Computed values

Cs₂Rb₂Au₂PAs (space group Pm, no. 6) / hybrid DFT (HSE06) / calculated Eg 1.43 eV
Ti3O (space group R32), at 6 GPa / DFT (r2SCAN) / calculated Eg 0.00 eV
WMo (space group Cmm2, no. 35), ε_biax = +3% in the (001) plane / EAM (force field) / E(ε) − E(0) 40.62 meV atom⁻¹ / average in-plane stress (tensile positive) 12.96 GPa
TaPd₁₂ (space group Im3̄, no. 204) / DFT-PBEsol / min. optical phonon freq. at Γ (imag. as negative) 68.18 cm⁻¹
NbCrPt₆ (space group P4/mmm, no. 123) / DFT-PBEsol / net magnetization 0.43 μB/atom
Sr2Pt3LiBi4 (space group P-4m2) / DFT (r2SCAN) / crystal density 10.32 g/cm3 / nearest-neighbor distance averaged over all atoms 2.927 Å / lattice parameter a 4.784 Å / cell parameter along the c axis 11.27 Å / Bi-site bond distance averaged over the first neighbor shell 2.793 Å
1T''-NbTe₂ / HSE06+D3(BJ) / D(E) averaged from about 0.2 eV below to about 0.2 eV above EF 0.296 states/eV per atom
BaSr₂Ti₃O₉ (space group P3̄m1, no. 164), ε_biax = +2.4% in the (0001) plane / rigid-ion Morse (force field) / E(ε) − E(0) 15.92 meV atom⁻¹ / average in-plane stress (tensile positive) 8.222 GPa
AuTlI4 (space group C2/m) / DFT-PBEsol / calculated minimum direct band gap 0.371 eV
rutile-type RuO₂, ε_biax = +0.5% in the (110) plane / DFT (r2SCAN) / atomic volume 10.5 Å³ per atom; vs experiment: unstrained RuO2 (P42/mnm): volume = 10.45 Å³/atom (diffraction)
HfMnPtRh (space group F4̄3m, no. 216) / PET-OMat-S (machine-learned potential) / ΔHf -0.68 eV per atom
YB₆ (space group Pm3̄m, no. 221) / sX-LDA / D(E) averaged from about 0.2 eV below to about 0.2 eV above EF 0.112 states/eV per atom
21R-SiC / revTPSS / electron effective mass m* 0.49 m_0; vs experiment: SiC (phase not stated): electron mass = 0.6 m_e
InAl4N4As (space group I-4) / DFT (r2SCAN) / crystal density 4.431 g/cm3 / nearest-neighbor distance averaged over all atoms 1.981 Å / lattice parameter a 7.409 Å / cell parameter along the c axis 4.828 Å / ⟨dNN⟩ (N site, 4-fold coordination) 1.994 Å
C12H16CdN2O8 (space group C2/m), at 4.5 GPa / r2SCAN+D3(BJ) / calculated minimum direct band gap 3.531 eV
PdPt₂Al₄ (space group C2/m, no. 12) / DFT-PBEsol / D(E) averaged from about 0.2 eV below to about 0.2 eV above EF 0.362 states/eV per atom
MgGeO₃ (space group R3, no. 146) / hybrid DFT (HSE06) / calculated minimum direct band gap 4.745 eV; vs experiment: MgGeO3 (Pbca): optical gap = 5.68 eV (polycrystal, 295 K, diffuse reflectance)
ErZnSn (space group P6₃/mmc, no. 194) / DFT (r2SCAN) / net magnetization 0.94 μB/atom
MgCd₂Hg₂Te₅ (space group C2/m, no. 12) / PET-OMAD-S (machine-learned potential) / ΔHf -0.28 eV per atom
WPt₄Ag₃ (space group I4/mmm, no. 139) / PET-OMat-S (machine-learned potential) / min. optical phonon freq. at Γ (imag. as negative) 74.86 cm⁻¹
Ta₅CN₄ (space group R3̄m, no. 166) / DFT (r2SCAN) (remark: doubtful) / D(E) averaged from about 0.2 eV below to about 0.2 eV above EF 0.366 states/eV per atom
Ge6SnSi3C6 (space group Pm), +2% biaxial strain in the (001) plane, other dimensions held / DFT (r2SCAN) / electron effective mass m* 0.29 m_0
Mn₃S₂Se (space group P6₃mc, no. 186) / hybrid DFT (HSE06) (remark: doubtful: it includes the strain energy of another functional's geometry) / ΔHf -1.10 eV per atom
Ba2RuZnN (space group P4/mmm) / DFT (LDA) / atomic volume 23.6 Å³ per atom
FePb₂C₆P₆ (space group P3̄, no. 147) / HISS / calculated Eg 1.69 eV
Sc4Mn2Fe2Si3Ge (space group Pm) / vdW-DF2 / net magnetization 0.52 μB/atom
B₈P₆SbAs (space group Amm2, no. 38), uniaxially strained by -3.6% along [001] / DFT-PBEsol / hole effective mass (harmonic mean over directions) 0.418 m_0 / E(ε) − E(0) 14.08 meV atom⁻¹ / tension-positive uniaxial stress -9.773 GPa
SrAuAs (space group P6̄m2, no. 187), ε_biax = -1.2% in the (0001) plane / hybrid DFT (HSE06) / D(E) averaged from about 0.2 eV below to about 0.2 eV above EF 0.175 states/eV per atom / mean Fermi velocity ⟨vF⟩ 4.395 10⁵ m/s / E(ε) − E(0) 4.336 meV atom⁻¹ / average in-plane stress (tensile positive) -2.422 GPa
N (space group Immm), at 3 GPa / vdW-DF-cx / atomic volume 15.6 Å³ per atom
L12 Ni₃Sn, ε_biax = +0.5% in the (001) plane / PBEsol+SOC (remark: doubtful: the average over energy may be far from the value at the Fermi level itself, and can even change the other way) / D(E) averaged from about 0.2 eV below to about 0.2 eV above EF 0.705 states/eV per atom
HfZr₃Pb₂As₂ (space group P3̄m1, no. 164), P3̄m1-ordered, unlike-pair fraction 0% / PET-OMat-S (machine-learned potential) / atomic volume 23.0 Å³ per atom
PbHgTe₂ (space group C2/m, no. 12) / DFT (r2SCAN) / crystal density 8.694 g/cm3 / nearest-neighbor distance averaged over all atoms 3.042 Å / lattice parameter a 7.654 Å / unit-cell parameter b 13.59 Å / cell parameter along the c axis 7.671 Å / lattice angle β of the conventional cell 107.8 degrees